[r2SCAN+D4] calcium chloride (R-3m): atomic volume = 27.5 A^3/atom [lab value: CaCl2 (Pnnm): volume = 28.09 Å³/atom (diffraction)]
[SG4] PtAu (Pmmn): N(E) within ~0.2 eV of EF = 1.013 states/eV per atom, average electron speed at the Fermi level = 3.621 10⁵ m/s, relative energy E_rel vs. the CuPt-type polymorph = 30.01 meV per atom